Calculations on AgYS2 (silver yttrium sulfide) (No. 166) (same cell size and shape as NaYS2) with DFT-PBE yield a theoretical minimum direct band gap of 2.458 eV. With LAK, we obtain for LaBiAl2O6 (lanthanum bismuth aluminum oxide) (No. 155) (under an applied pressure of 7.5 GPa) a theoretical minimum direct band gap of 3.737 eV. Calculations on LiF (lithium fluoride) (No. 225) (under an applied pressure of 10 GPa) with GW (G₀W₀@PBE) yield a theoretical minimum direct band gap of 14.99 eV. When LiF (Fm-3m) at ambient pressure is measured, the band gap is 13.6 eV (direct). With HSE06@PBE, we obtain for K2GeBr6 (No. 225) a theoretical minimum direct band gap of 1.539 eV. Calculations on ZrTiO4 (zirconium titanium oxide) (No. 119) ((001) in-plane biaxial strain of +0.8%) with DFT-PBEsol yield a theoretical minimum direct band gap of 2.418 eV. Experiment gives unstrained ZrTiO4 (alloy, Pbcn) a band gap of 3.65 eV (diffuse reflectance at room temperature). With DFT-r2SCAN, we obtain for W3MoS7Se (No. 156) ([1-100] axis strained by -1.5%, remaining dimensions unchanged) a theoretical minimum direct band gap of 1.754 eV. With TASK, we obtain for HgZnSn2O6 (R3) (+2.4% biaxial strain in the (0001) plane) a theoretical minimum direct band gap of 1.725 eV. With DFT (LDA), we obtain for AlB7N8 (No. 44) a theoretical minimum direct band gap of 2.688 eV. With GW (G₀W₀@PBE), we obtain for Y2HfTiO7 (yttrium hafnium titanium oxide) (No. 8) ((010) in-plane biaxial strain of -1%) a theoretical minimum direct band gap of 6.282 eV. Calculations on Ge5Si (P-3m1) (-3% biaxial strain in the (0001) plane, other dimensions held) with DFT-r2SCAN yield a theoretical minimum direct band gap of 0.598 eV. With HSE06@PBE, we obtain for Ba2CaCl6 (I4/mmm) a theoretical minimum direct band gap of 5.996 eV. With DFT-PBE, we obtain for MgPb2Zn5Te8 (magnesium lead zinc telluride) (No. 156) a theoretical minimum direct band gap of 1.138 eV. Calculations on Pb3ZrSn2O9 (Pmm2) (+0.5% biaxial strain in the (001) plane) with HSE06@PBE yield a theoretical minimum direct band gap of 3.328 eV. Calculations on InAlN2 (indium aluminum nitride) (No. 8) (-1.5% uniaxial strain parallel to [100]) with HSE06+D3(BJ) yield a theoretical minimum direct band gap of 2.481 eV. In the lab, Al0.5In0.5N (alloy, wurtzite, P63mc) shows an optical gap of 2.56 eV (film, sputtered on sapphire, degenerate n-type 10^20-10^21 cm-3, Burstein-Moss shifted). Calculations on cubic perovskite SrTiO3 ([001] axis strained by +2%, remaining dimensions unchanged) with GW (G₀W₀@PBEsol) yield a theoretical minimum direct band gap of 3.577 eV. As measured, unstrained SrTiO3 (cubic perovskite, Pm-3m) has a smallest direct gap of 3.77 eV (single crystal, 300 K, spectroscopic ellipsometry). With DFT (LDA), we obtain for ZrSn2S6 (zirconium tin sulfide) (No. 12) a theoretical minimum direct band gap of 0.844 eV. Calculations on an isolated sheet of WMoSe4 (tungsten molybdenum selenide) with LDA (VWN) (remark: doubtful: the gap is so narrow that the bands may be crossed or inverted) yield a theoretical minimum direct band gap of 0.069 eV. Calculations on rutile GeO2 (+2.25% shear deformation between [100] and [001]) with DFT-PBE yield a theoretical minimum direct band gap of 1.199 eV. In experiments on unstrained GeO2 (rutile, P42/mnm), the band gap is 4.68 eV (10 K, optical absorption). With PBE0@PBE, we obtain for InNbO4 (indium niobium oxide) (No. 115) (under an applied pressure of 4 GPa) a theoretical minimum direct band gap of 5.094 eV. With SCAN, we obtain for cubic perovskite YAlO3 (Pm-3m) a theoretical minimum direct band gap of 4.029 eV. With DFT-PBE, we obtain for KLaZr2O6 (potassium lanthanum zirconium oxide) (No. 44) a theoretical minimum direct band gap of 3.700 eV. With DFT-r2SCAN, we obtain for wurtzite CdSe (No. 186) a theoretical minimum direct band gap of 1.088 eV. Experiment gives it a band gap of 1.74 eV (hexagonal). With HSE06@PBE, we obtain for Mg2Cd2Se3Te (No. 156) a theoretical minimum direct band gap of 1.754 eV. Calculations on BiLuAl2O6 (bismuth lutetium aluminum oxide) (No. 121) (under an applied pressure of 4 GPa) with DFT-PBEsol yield a theoretical minimum direct band gap of 2.717 eV.